In experiments on unstrained KSbS2 (C2/c), the band gap is 1.67 eV (polycrystal, 300 K, database entry flagged as not calculated). DFT (LDA) predicts that KSbS2 (C2/c, no. 15) (+1.5% uniaxial strain along [010]) has a calculated band gap of 1.43 eV.

Experiment gives Rb2SnCl6 (Fm-3m) an optical gap of 4.42 eV (powder, diffuse reflectance). DFT-HSE06 predicts that vacancy-ordered double perovskite Rb2SnCl6 (Fm-3m, no. 225) has a calculated band gap of 3.91 eV.

DFT-HSE06 predicts that PbCdSnS3 (P3m1) (-1.5% biaxial strain in the (0001) plane) has a calculated band gap of 0.70 eV.

PET-OMat-S (machine-learned potential) gives InHfSb (P4/nmm, no. 129) (remark: without LO-TO splitting) a highest zone-center phonon of 171 cm-1.

When unstrained Fe3Ga (Pm-3m) is measured, the volume is 12.67 Å³/atom (diffraction). PET-OMat-S (machine-learned potential) predicts that L12 Fe3Ga (Pm-3m, no. 221) (+2% biaxial strain in the (001) plane) has a volume of 12.3 Å³/atom.

SevenNet-0 (machine-learned potential) gives ZnTiO3 (P-1) (-1% biaxial strain in the (001) plane) a volume of 14.6 Å³/atom.

AM05 gives Ca3MgCuAg (I4/mmm, no. 139) (remark: doubtful: it includes the strain energy of another functional's geometry) an energy of mixing from Ca3MgAg2 and Ca3MgCu2 in the P4/mmm structure of 6.492 meV/atom.

PET-OMat-S+D3(BJ) (machine-learned potential) gives Ga5AlN2P4 (P3m1, no. 156) (-0.8% biaxial strain in the (11-20) plane) a lowest optical phonon at the zone centre (negative if imaginary) of 47.16 cm⁻¹.